Compound	Space group	Functional	Formation energy [eV per atom]	experimental value
n = 2 Ruddlesden–Popper Sr3Ti2O7	-	B3LYP	-3.38	-
Cs2MgSn3Se8	P212121, no. 19	PBEsol	-0.72	-
D03 Fe3Al	-	B3LYP	-0.12	formation enthalpy = -78 kJ/mol (assessed experimental data)
A15 Cr3Ir	-	PBEsol	-0.07	-
perovskite KNiF3	-	vdW-DF3-opt2	-2.34	-
tetragonal CeC2	I4/mmm	RPBE	-0.16	formation enthalpy = -97.1 kJ/mol, or -0.335 eV/atom (tetragonal, 298 K)
LiF	Fm-3m, no. 225	PBEsol	-2.96	formation enthalpy = -612.1 kJ/mol, or -3.172 eV/atom (cubic, 298 K)
hexagonal La2O3	P-3m1, no. 164	r2SCANh	-3.71	formation enthalpy = -1790 kJ/mol, or -3.71 eV/atom (298 K)
kotoite (Mg3(BO3)2)	-	r2SCAN+D4	-2.92	-
Pb5(PO4)3Cl	P63/m	r2SCAN+D4	-2.09	-
marcasite CrSb2	-	vdW-DF3-opt2	0.08	-
uvarovite (Ca3Cr2Si3O12)	-	revPBE	-2.59	formation enthalpy = -6034.6 kJ/mol (uvarovite, 298 K)
NdB4	P4/mbm	revPBE+D3	-0.61	formation enthalpy = -266 kJ/mol, or -0.552 eV per atom (give or take 0.016, at 298 K)
orpiment (As2S3)	-	r2SCAN	-0.17	formation enthalpy = -85.8 kJ/mol (α, orpiment, 298.15 K)
Mn2SiO4 olivine	-	rVV10	-2.06	formation enthalpy = -1730.5 kJ/mol (298 K)
cubic Nb3Sn	-	BLYP	-0.02	NbSn0.3333 (alloy, Pm-3n): formation enthalpy = -21.59 kJ/mol, or -0.1678 eV/atom (298 K, Knudsen effusion mass spectrometry at high temperature)